Simulation summary

compound  space group  system  experimental value  functional  remark  result
Ca2Li2HfSe5  C2/m  -  -  rev-vdW-DF2  -  energy of formation -1.60 eV per atom
Ca2MgZn3  R-3m  -  -  AM05  -  volume 20.3 Å³ per atom
Cu2CdGeS2Se2  Fmm2  (001)-plane biaxial strain: -3.6%, cell clamped out of plane  -  HSE06 hybrid DFT  -  calculated smallest direct gap 1.502 eV; mean in-plane stress, positive in tension -6.336 GPa
Al3B2As5  Imm2  -  -  DFT (PBEsol)  -  volume 18.8 Å³ per atom
SrCu2Si2  I4/mmm  -  -  HSE12s  -  calculated band gap 0.00 eV
LuCoC2  Amm2  -  -  DFT-LDA  doubtful  mean Fermi velocity 2.512 10⁵ m/s
Au4AgSn3  Pmm2  [001] axis strained uniaxially by -1%  -  r2SCAN meta-GGA  -  lattice constant a 4.345 Å; lattice constant b 5.669 Å; lattice constant c 7.204 Å; density 11.71 g/cm³; mean distance to the nearest neighbour 2.815 Å; shortest distance from Ag to its first shell of neighbours 2.825 Å
BiSbSTe2  P2/m  -  -  rVV10  -  bulk modulus 34 GPa
TaNbPt2  C2/m  -  -  r2SCAN+SOC  -  density of states within about 0.2 eV of the Fermi level 0.761 states/eV per atom
Mg2V2O7 (magnesium pyrovanadate)  C2/m  -  -  r2SCAN meta-GGA  doubtful  mean electron mass 2.30 electron masses
InGa2Al2Sb5  Imm2  -  -  r2SCAN meta-GGA  -  mean electron mass 0.05 electron masses
Ba3CaSe4  P4/mmm  [110] axis strained uniaxially by -3%  -  r2SCAN meta-GGA  -  energy relative to the unstrained cell 9.640 meV/atom; uniaxial stress, positive in tension -3.170 GPa
MnCo2Sn3  Cmmm  +2% biaxial strain in the (100) plane, other dimensions held  -  OFR2  -  net moment 0.64 μB per atom
GeSi3  C2/m  -  Si0.75Ge0.25 (alloy, amorphous): thermal conductivity 0.76 W/(m K) (298 K, sputtered film, out-of-plane)  r2SCAN meta-GGA  -  lowest optical phonon at the zone centre (negative if imaginary) 99.85 cm⁻¹; mean lattice thermal conductivity at 300 K 60.09 W/(m K); mean lattice thermal conductivity at 300 K with a single isotope of each element 67.27 W/(m K)
TiNbGe2As2  P4mm  -  -  HISS  -  lowest optical phonon at the zone centre (negative if imaginary) 110.7 cm⁻¹
WMoAl2  Cmmm  -  -  HSE06 hybrid DFT  -  calculated band gap 0.00 eV
Ca2InSbO6  C2/m  -  Ca2InSbO6 (P21/c): band gap 4.5 eV (powder, diffuse reflectance)  HLE17  -  calculated band gap 2.63 eV
Rh2In2Sn  P-3m1  (0001)-plane biaxial strain: +3%, cell clamped out of plane  -  BLYP  -  density of states within about 0.2 eV of the Fermi level 0.730 states/eV per atom; energy relative to the unstrained cell 18.88 meV/atom; mean in-plane stress, positive in tension 4.500 GPa
Ti2MoAl  P4/mmm  -  -  SCAN+rVV10  -  energy of formation -0.38 eV per atom
Zr2AgAl  P4/mmm  [110] axis strained by +1.5%, remaining dimensions unchanged  -  HSE06 hybrid DFT  without LO-TO splitting  top optical phonon 292 cm⁻¹
GaBP2  P3m1  (10-10)-plane biaxial strain: +2.4%  -  r2SCAN meta-GGA  -  calculated band gap 0.29 eV
Mg2Pd3Zn  P4/mmm  -  -  r2SCAN+rVV10  -  energy of formation -0.67 eV per atom
Li2SnSSe2  Imm2  -  -  LC-ωPBE  -  elastic Debye temperature 227.8 K
RbZn4P2Bi  R-3m  -  -  r2SCAN+SOC  -  calculated band gap 0.00 eV